| crystal | space group | system | theory | remark | result | expt. |
|---|---|---|---|---|---|---|
| Ti₆ZrHfN₈ | Fmmm, #69 | - | DFT-LDA | - | density of states within about 0.4 eV of the Fermi level 0.408 states/eV per atom | - |
| B₇N₅P₂ | R3m, #160 | Si replacing B (site 5 of 7), 14.3% Si | HSE12s | - | density of states within about 0.4 eV of the Fermi level 0.067 states/eV per atom | - |
| NbZr₃Hf | P1̄, #2 | - | HSE | - | density of states within about 0.2 eV of the Fermi level 0.878 states/eV per atom | - |
| RuNbTa | Fmm2, #42 | - | r²SCAN | - | elastic Debye temperature 304.1 K | - |
| NiO2 | R-3m | sheet, 2 layers | HSE06+D3 | - | ionization potential 9.7 eV | - |
| InIr₄Se₈(001) slab | F4̄3m, #216 | 5.3 Å film | GGA-PBEsol | - | density of states within about 0.2 eV of the Fermi level 0.638 states/eV per atom | - |
| Zn₆Ca₅Sr | Cmmm, #65 | - | HSE | doubtful: it includes the strain energy of another functional's geometry | energy of formation -0.2 eV per atom | - |
| CdI₂ | P3̄m1, #164 | sheet, 2 layers | r2SCAN+D3(BJ) | - | cleavage energy 0.2 J/m² | - |
| Cs2NbOCl5 | I4mm | Se substituting for Cl (site 1 of 2), 1 in 20 | DFT-LDA | doubtful: it includes the strain energy of another functional's geometry | substitution energy 3.7 eV | - |
| CaSr₄Ba(110) slab | P4/mmm, #123 | 13.3 Å film | HSEsol | doubtful: the cells may differ in a second way, such as a distortion that only some of them made, so their differences needn't come from the stated change | work function 2.6 eV | - |
| β-Co | - | - | r²SCAN | - | density of states within about 0.4 eV of the Fermi level 0.748 states/eV per atom; spin polarisation near the Fermi level -68.52 %; largest spin moment on one atom 1.846 μB | Co (cubic close-packed (fcc), nanocrystalline, Fm-3m): ordered moment = 1.8 μB (film, 21.6 nm, for Co, 300 K, SQUID magnetometry) |
| Pt2SSe2Te | Cm | P substituting for S (site 1 of 2), 1 in 6 | r²SCAN | doubtful: it includes the strain energy of another functional's geometry | substitution energy 0.5 eV | - |